Calculated properties

At the MACE-MPA-0 (machine-learned potential) level, Rb₂TlInO₄ (P2/m, No. 10) (+1% biaxial strain in the (010) plane) shows an energy relative to the unstrained cell of 1.213 meV/atom and a mean in-plane stress, positive in tension of 1.139 GPa. At the HSEsol level, YSc₂AlN₄ (Pmmm, No. 47) shows a calculated smallest direct gap of 1.260 eV. According to HSE06 hybrid DFT, Lu₃Al (Pm-3m, No. 221) has a density of states within about 0.2 eV of the Fermi level of 0.618 states/eV per atom and a mean Fermi velocity of 5.406 10⁵ m/s. At the HSE06 hybrid DFT level, CuBr₃ (R-3m, No. 166) (remark: without LO-TO splitting) shows a top optical phonon of 190 cm-1. At the revM11 level, CdI2-type SnSe₂ shows a calculated band gap of 5.31 eV. When it is measured, the band gap is 1.2 eV (300 K, optical absorption). At the r²SCAN+D3(BJ)-ATM level, O (P4₂/mnm, No. 136) (at 4.5 GPa) shows a largest spin moment on one atom of 0.657 μB. At the HSE06+D3(BJ) level, Pd₂PtTeS₅ (Cm, No. 8) shows a calculated band gap of 0.00 eV. At the r²SCAN+SOC level, Ti₂InB₂ (Cmmm, No. 65) shows a density of states within about 0.2 eV of the Fermi level of 0.374 states/eV per atom.